DFT results

Formula & Space group & Case & Functional & Remark & Result & lab value \\
\hline
NaLi2F3 & P2/m & - & DFT (PBEsol) & - & mean atomic volume 9.7 A^3/atom & - \\
Na3BN2 & P21/c & - & PET-OMat-S (machine-learned potential) & - & mean atomic volume 14.1 A^3/atom & volume 13.87 Å³/atom (diffraction) \\
As$_{2}$Sb$_{2}$S$_{3}$Se$_{3}$ & R3m, no. 160 & at a pressure of 1 GPa & r2SCAN meta-GGA & - & calculated min. direct gap 0.420 eV & - \\
BAlSb2 & P-4m2 & -1.2% uniaxial strain along [110] & DFT (PBE) & without LO-TO splitting & highest phonon wavenumber at q = 0 (without LO–TO splitting) 507 cm^-1 & - \\
BiRuO$_{3}$ & R3c, no. 161 & - & DFT (PBE) & - & ΔE$_{f}$ -0.93 eV atom⁻¹ & - \\
SnTiS$_{4}$ & P3m1, no. 156 & in the SnGeS$_{4}$ lattice & HSE06 hybrid DFT & - & calculated min. direct gap 1.394 eV & - \\
příbramite (CuSbSe2) & Pnma & +1.5% biaxial strain in the (001) plane & DFT (PBE) & - & calculated min. direct gap 0.502 eV & - \\
BiFeO$_{3}$ & R3m, no. 160 & - & LAK & - & calculated VBM–CBM gap 0.00 eV & - \\
InSn & Pm$\bar{3}$m, no. 221 & - & revPBE & - & mean atomic volume 28.6 A^3/atom & - \\
CoB & Cmcm & -1.2% uniaxial strain along [100] & DFT (PBEsol) & - & calculated VBM–CBM gap 0.00 eV & unstrained CoB (Pnma): band gap 0 eV (a metal, no gap) \\
Sn$_{3}$Al & P4/mmm, no. 123 & - & DFT (PBE) & doubtful: the cell's symmetry or starting geometry may have kept it from a lower structure & density ρ 6.304 g/cc; average nearest-neighbour interatomic distance 3.147 Å; a 3.514 Å; c-axis lattice parameter 8.171 Å; average nearest-neighbor distance at the 12-coordinate Sn site 3.353 Å & - \\
MgZnO$_{2}$ & R$\bar{3}$m, no. 166 & biaxially strained by +1.5% in the (0001) plane & DFT (PBE) & - & lowest zone-centre optic mode frequency (negative when imaginary) 143.0 cm^-1 & - \\
InCu$_{7}$O$_{4}$ & C2/m, no. 12 & - & optB86b-vdW & - & harmonic mean of the directional hole effective masses 1.474 mₑ & - \\
WC-type MoC & - & at a pressure of 10 GPa & PET-MAD-S 1.6 (machine-learned potential) & - & mean atomic volume 10.0 A^3/atom & - \\
GaSnN$_{2}$ & R$\bar{3}$m, no. 166 & at a pressure of 7.5 GPa & DFT (PBE) & - & density of states within about 0.2 eV of the Fermi energy 0.221 states/eV per atom; mean Fermi speed 8.475 10⁵ m/s & - \\
BiCoO$_{2}$S & Pmm2, no. 25 & at a pressure of 4.5 GPa & rev-vdW-DF2 & - & a 3.433 Å; b lattice parameter 4.196 Å; c-axis lattice parameter 4.840 Å; density ρ 7.905 g/cc; average nearest-neighbour interatomic distance 2.042 Å & - \\
W$_{4}$S$_{5}$Se$_{3}$ & P3m1, no. 156 & biaxially strained by -3% in the (0001) plane & PBE+D3(BJ) & - & mean atomic volume 17.4 A^3/atom & - \\
AlB$_{7}$P$_{8}$ & Fmm2, no. 42 & - & GFN1-xTB (tight binding) & - & harmonic mean of the directional hole effective masses 0.961 mₑ & - \\
BaCaTi2O6 & Pmm2 & - & DFT (PBE) & - & calculated VBM–CBM gap 2.06 eV & - \\
O3-NaCoO2 & R-3m & -3% uniaxial strain along [0001] & PET-MAD-S 1.6 (machine-learned potential) & - & mean atomic volume 9.1 A^3/atom & - \\
Na4Ag4SeSTe2 & I4mm, No. 107 & +2.4% biaxial strain in the (001) plane & r2SCAN meta-GGA & - & strain energy E$_{s}$ 4.458 meV atom⁻¹; average in-plane stress (tensile positive) 1.188 GPa & - \\
PbMnCl6 & Pmma & - & r2SCAN meta-GGA & - & maximum site-projected spin moment 3.862 μB & - \\
In2GeSiO7 & Cm & +1.5% uniaxial strain along [100], other dimensions held & DFT (PBEsol) & - & effective mass of electrons 0.29 mₑ & - \\
Cd$_{6}$S$_{2}$SeTe$_{3}$ & Cm, no. 8 & - & PBE+D3 & - & calculated VBM–CBM gap 0.61 eV & - \\